Simulation summary

PBE run on La3Sc2InN6 (P3m1) finished: calculated largest energy gap near the Fermi level = 0.579 eV, calculated gap between the highest occupied and lowest unoccupied levels = 0.579 eV
PBE+D3 run on Zn2PI, neutral I vacancy in a sheet, 36-atom cell finished: calculated largest energy gap near the Fermi level = 0.904 eV, calculated gap between the highest occupied and lowest unoccupied levels = 0.000 eV
HSE06 run on HfSi7C8 (Pm), neutral Si vacancy (site 2 of 7), 32-atom cell (remark: doubtful: the cell, or its vacuum, may be too small for this result) finished: calculated largest energy gap near the Fermi level = 2.283 eV, calculated gap between the highest occupied and lowest unoccupied levels = 2.283 eV
LDA run on ordered InGa0.5Al0.5O3 (P-6m2, hexagonal) finished: calculated largest energy gap near the Fermi level = 1.769 eV, calculated gap between the highest occupied and lowest unoccupied levels = 1.769 eV
HSE06@PBE run on ordered Mg0.25Zn0.75O (P3m1, trigonal) finished: calculated largest energy gap near the Fermi level = 3.015 eV, calculated gap between the highest occupied and lowest unoccupied levels = 3.015 eV [measured: Mg0.25Zn0.75O (alloy, P63mc): band gap = 3.83 eV (film, optical absorption)]
PBEsol run on wurtzite MgTe (P63mc), neutral F interstitial, 36-atom cell finished: calculated largest energy gap near the Fermi level = 2.352 eV, calculated gap between the highest occupied and lowest unoccupied levels = 0.000 eV [measured: undoped MgTe (β, wurtzite, P63mc): band gap = 3.49 eV (direct)]
PBE run on Si2GeO6 (C2, monoclinic), point defect Ag_Ge, on 1 of 4 sublattice sites finished: calculated largest energy gap near the Fermi level = 2.994 eV, calculated gap between the highest occupied and lowest unoccupied levels = 0.117 eV
HSE06@PBE run on Mo4Se7Te (Pm), neutral Se vacancy (site 5 of 7), 24-atom cell finished: calculated largest energy gap near the Fermi level = 0.691 eV, calculated gap between the highest occupied and lowest unoccupied levels = 0.691 eV
rSCAN run on Al2B3N5 (R3m, rhombohedral), point defect Vac_Al (q = 0) (site 1 of 2), supercell size: 40 atoms (remark: doubtful: the moment doesn't fit the electron count, so bands are partly filled on this k-mesh) finished: calculated largest energy gap near the Fermi level = 2.214 eV, calculated gap between the highest occupied and lowest unoccupied levels = 0.000 eV
PBE+D3 run on InGaPAs (Cm) finished: calculated largest energy gap near the Fermi level = 0.372 eV, calculated gap between the highest occupied and lowest unoccupied levels = 0.372 eV
B3LYP run on SnSi5C6 (P3m1), neutral C vacancy (site 3 of 6), 36-atom cell (remark: doubtful: the moment doesn't fit the electron count, so bands are partly filled on this k-mesh) finished: calculated largest energy gap near the Fermi level = 0.341 eV, calculated gap between the highest occupied and lowest unoccupied levels = 0.000 eV, net spin magnetisation per cell = 0.667 μ_B, maximum local spin moment = 0.062 μ_B
r2SCAN run on Cd6Se5Te (P3m1, trigonal) finished: calculated largest energy gap near the Fermi level = 0.496 eV, calculated gap between the highest occupied and lowest unoccupied levels = 0.496 eV
rSCAN run on ordered Cd0.5Zn0.5S0.5Se0.5 (Cm, monoclinic), point defect Se_Cd (q = 0) (site 1 of 3), supercell size: 36 atoms finished: calculated largest energy gap near the Fermi level = 1.275 eV, calculated gap between the highest occupied and lowest unoccupied levels = 1.275 eV [measured: Cd0.5Zn0.5S0.5Se0.5 (wurtzite, P63mc): band gap = 2.45 eV (film, 300 K, optical transmission)]
PBE+D3(BJ) run on LiAlO2 (Pna21), Cd substituting for Li, 1 in 8 finished: calculated largest energy gap near the Fermi level = 3.528 eV, calculated gap between the highest occupied and lowest unoccupied levels = 0.000 eV
PBEsol+D3(BJ) run on Al3P2As (Cm, monoclinic), point defect S_P (site 2 of 4), 12.5% S-doped finished: calculated largest energy gap near the Fermi level = 1.194 eV, calculated gap between the highest occupied and lowest unoccupied levels = 0.000 eV
r2SCAN run on Bi5SbTe9, point defect Vac_Te (q = 0) (site 7 of 9) in a sheet, supercell size: 30 atoms finished: calculated largest energy gap near the Fermi level = 0.848 eV, calculated gap between the highest occupied and lowest unoccupied levels = 0.848 eV
LDA run on K3NbO8 (I-42m, tetragonal), point defect Vac_K (q = 0) (8-fold site), supercell size: 24 atoms finished: calculated largest energy gap near the Fermi level = 2.488 eV, calculated gap between the highest occupied and lowest unoccupied levels = 0.000 eV
PBEsol run on ordered K1.5Na1.5BS3 (P-1, triclinic) finished: calculated largest energy gap near the Fermi level = 2.531 eV, calculated gap between the highest occupied and lowest unoccupied levels = 2.531 eV
PBE+D3(BJ) run on ordered Ge0.5Si0.5C (P3m1, trigonal) finished: calculated largest energy gap near the Fermi level = 1.278 eV, calculated gap between the highest occupied and lowest unoccupied levels = 1.278 eV
HSE06+D3(BJ)-ATM run on ScGaO3 (R3c, rhombohedral), point defect Sn_Sc, 25% Sn-doped finished: calculated largest energy gap near the Fermi level = 3.018 eV, calculated gap between the highest occupied and lowest unoccupied levels = 0.147 eV, maximum local spin moment = 0.167 μ_B
PBE+D3(BJ) run on alpha-Si3N4 (P31c, trigonal), point defect Bi_Si (site 2 of 2), on 1 of 12 sublattice sites finished: calculated largest energy gap near the Fermi level = 2.017 eV, calculated gap between the highest occupied and lowest unoccupied levels = 0.000 eV [measured: undoped Si3N4 (P31c): optical gap = 5.6 eV (powder, diffuse reflectance edge)]
LDA run on ScAl5N6 (R32, rhombohedral) finished: calculated largest energy gap near the Fermi level = 2.781 eV, calculated gap between the highest occupied and lowest unoccupied levels = 2.781 eV
PBEsol run on ordered Ga0.25Al0.75As (P1, triclinic), point defect Mg_Ga, on 1 of 4 sublattice sites finished: calculated largest energy gap near the Fermi level = 1.314 eV, calculated gap between the highest occupied and lowest unoccupied levels = 0.000 eV [measured: undoped Ga0.25Al0.75As (alloy, F-43m): band gap = 2.0 eV (300 K, indirect, Schottky barrier photoresponse)]
r2SCAN run on Na2MgC2O6 (R-3, rhombohedral), point defect Li_Na, on 1 of 8 sublattice sites finished: calculated largest energy gap near the Fermi level = 5.218 eV, calculated gap between the highest occupied and lowest unoccupied levels = 5.218 eV